- Ca2O2Cl3 (C2/m), -3% uniaxial strain along [100], other dimensions held: MACE-MPA-0 (machine-learned potential) (remark: doubtful: it relaxed to a cell whose proportions differ from the given one's by over 8%; without LO-TO splitting) highest phonon wavenumber at q = 0 (without LO–TO splitting) 1079 1/cm
- Tl6WO12 (R-3): r²SCAN (remark: without LO-TO splitting) highest phonon wavenumber at q = 0 (without LO–TO splitting) 797 1/cm
- CsRbH2 (R3m): r²SCAN (remark: without LO-TO splitting) highest phonon wavenumber at q = 0 (without LO–TO splitting) 740 1/cm
- 4H-SiC (P63mc), at 5 GPa: r²SCAN (remark: without LO-TO splitting) highest phonon wavenumber at q = 0 (without LO–TO splitting) 949 1/cm [lab value: SiC (3-layer polytype, F-43m) at ambient pressure: highest zone-centre phonon = 795 cm⁻¹ (Raman)]
- Hf2PtSe6 (R-3), on the lattice of Hf2ZrSe6: r2SCAN+D3(BJ) (remark: without LO-TO splitting) highest phonon wavenumber at q = 0 (without LO–TO splitting) 214 1/cm
- ZnCdSn3O8 (Cm), +0.5% uniaxial strain along [010]: PBEsol (remark: without LO-TO splitting) highest phonon wavenumber at q = 0 (without LO–TO splitting) 647 1/cm
- Li2AgZn (P4/mmm), at 6 GPa: SOGGA (remark: without LO-TO splitting) highest phonon wavenumber at q = 0 (without LO–TO splitting) 468 1/cm
- tetragonal CHN (I4mm), at 6 GPa: vdW-DF-C09 (remark: without LO-TO splitting) highest phonon wavenumber at q = 0 (without LO–TO splitting) 2717 1/cm
- Ga2AlN3 (I-4m2), at 5 GPa: r²SCAN (remark: without LO-TO splitting) highest phonon wavenumber at q = 0 (without LO–TO splitting) 775 1/cm
- PbSi7C8 (P-4m2): GFN1-xTB (tight binding) (remark: without LO-TO splitting) highest phonon wavenumber at q = 0 (without LO–TO splitting) 757 1/cm
- rubidium orthovanadate (I-42m): r²SCAN (remark: without LO-TO splitting) highest phonon wavenumber at q = 0 (without LO–TO splitting) 827 1/cm
- ZrW2Mo5 (I4/mmm): PET-OMat-S (machine-learned potential) (remark: without LO-TO splitting) highest phonon wavenumber at q = 0 (without LO–TO splitting) 256 1/cm
- Ca2H2BrI (P4mm): HSE06 (remark: without LO-TO splitting) highest phonon wavenumber at q = 0 (without LO–TO splitting) 1016 1/cm
- CaInO6I (P312): HSE06 (remark: without LO-TO splitting) highest phonon wavenumber at q = 0 (without LO–TO splitting) 726 1/cm
- HgTa2O6 (Imm2): MACE-MPA-0 (machine-learned potential) (remark: without LO-TO splitting) highest phonon wavenumber at q = 0 (without LO–TO splitting) 876 1/cm
- lithium hydrosulfide (Ama2), on the lattice of LiHSe: optPBE-vdW (remark: without LO-TO splitting) highest phonon wavenumber at q = 0 (without LO–TO splitting) 2566 1/cm
- WVSiGe (Pmm2): PET-OMAD-S (machine-learned potential) (remark: without LO-TO splitting) highest phonon wavenumber at q = 0 (without LO–TO splitting) 420 1/cm
- Na3LiTe2 (P-4m2): PBEsol (remark: without LO-TO splitting) highest phonon wavenumber at q = 0 (without LO–TO splitting) 262 1/cm
- Ti3TaSe6Te2 (P2/m): rVV10 (remark: without LO-TO splitting) highest phonon wavenumber at q = 0 (without LO–TO splitting) 288 1/cm
- Zn2HgSbI3 (Pm): r²SCAN (remark: without LO-TO splitting) highest phonon wavenumber at q = 0 (without LO–TO splitting) 222 1/cm
- Ba3LaO4 (C2/m), -1.5% biaxial strain in the (001) plane: SevenNet-0 (machine-learned potential) (remark: without LO-TO splitting) highest phonon wavenumber at q = 0 (without LO–TO splitting) 317 1/cm
- BaPdGe3 (I4mm), -3% uniaxial strain along [110]: SevenNet-l3i5 (machine-learned potential) (remark: without LO-TO splitting) highest phonon wavenumber at q = 0 (without LO–TO splitting) 182 1/cm
- titanium nitride (P-6m2): HSE06 (remark: without LO-TO splitting) highest phonon wavenumber at q = 0 (without LO–TO splitting) 503 1/cm
- Ti2AgAl3 (Cmmm): EAM (force field) (remark: doubtful: it relaxed to a cell whose proportions differ from the given one's by over 8%; without LO-TO splitting) highest phonon wavenumber at q = 0 (without LO–TO splitting) 272 1/cm
- NiPd5 (Cmmm): PBEsol (remark: without LO-TO splitting) highest phonon wavenumber at q = 0 (without LO–TO splitting) 234 1/cm
- Ti2AlN MAX phase, +0.5% biaxial strain in the (0001) plane: HSE06 (remark: without LO-TO splitting) highest phonon wavenumber at q = 0 (without LO–TO splitting) 610 1/cm
- LaGaSe2 (P21), +3% biaxial strain in the (001) plane, other dimensions held: MACE-MPA-0 (machine-learned potential) (remark: without LO-TO splitting) highest phonon wavenumber at q = 0 (without LO–TO splitting) 178 1/cm
- weberite-type La3TaO7 (Cmcm), +1% uniaxial strain along [100]: PBEsol (remark: without LO-TO splitting) highest phonon wavenumber at q = 0 (without LO–TO splitting) 844 1/cm
- TiPtSTe3 (Pm): HSE06+D3(BJ) (remark: without LO-TO splitting) highest phonon wavenumber at q = 0 (without LO–TO splitting) 362 1/cm
- Tl3Ga3SeS2Te3 (P1), at 1 GPa: r2SCAN+D3(BJ) (remark: without LO-TO splitting) highest phonon wavenumber at q = 0 (without LO–TO splitting) 338 1/cm
- Li3Lu2ScS6 (P-31m): r²SCAN (remark: without LO-TO splitting) highest phonon wavenumber at q = 0 (without LO–TO splitting) 379 1/cm
- La2Al3Si (Pmm2): SevenNet-0 (machine-learned potential) (remark: without LO-TO splitting) highest phonon wavenumber at q = 0 (without LO–TO splitting) 338 1/cm